Computed values

| Compound | Space group | Method | Volume [Å³/atom] | experimental value |
|---|---|---|---|---|
| Cs2MgSnBr6 | Fm-3m | DFT-r2SCAN | 35.3 | - |
| Sn2SeS | Pmc21 | vdW-DF3-opt2 | 25.9 | - |
| Hf3GeO8 | I-42m | DFT-PBEsol | 10.7 | - |
| In3PO4 | P63 | r2SCAN+rVV10 | 17.2 | - |
| TiV2Re | Fm-3m | DFT-r2SCAN | 14.3 | - |
| WSBr4 | I4 | r2SCAN+D4 | 31.5 | WSBr4 (P21/c): volume 29.21 Å³/atom (diffraction) |
| Th2N2Te | P-3m1 | DFT-r2SCAN | 22.0 | Th2N2Te (I4/mmm): volume 21.81 Å³/atom (diffraction) |
| TlF | Cmcm | r2SCAN+rVV10 | 21.8 | TlF (Pma2): volume 21.63 Å³/atom (diffraction) |
| RbTaO2Cl2 | P4/mmm | r2SCAN+rVV10 | 21.2 | - |
| BN9 | R3 | r2SCAN+D4 | 16.4 | - |
| ThGeO4 | P-43m | DFT-r2SCAN | 15.5 | ThGeO4 (I41/amd): volume 14.24 Å³/atom (diffraction) |
| corundum-type Mg4Nb2O9 | - | DFT-HSE06 | 10.7 | volume 10.79 Å³/atom (diffraction) |
| NaTl | Fd-3m | DFT-r2SCAN | 26.2 | volume 26.19 Å³/atom (diffraction) |
| In(TeO3)F | P21/c | r2SCAN+rVV10 | 14.3 | volume 14.35 Å³/atom (293 K, diffraction) |
| Sr2MgCd2 | Immm | DFT-r2SCAN | 32.4 | - |
| AgI | P-3m1 | r2SCAN+D4 | 32.5 | AgI (P6mm): volume 34.45 Å³/atom (diffraction) |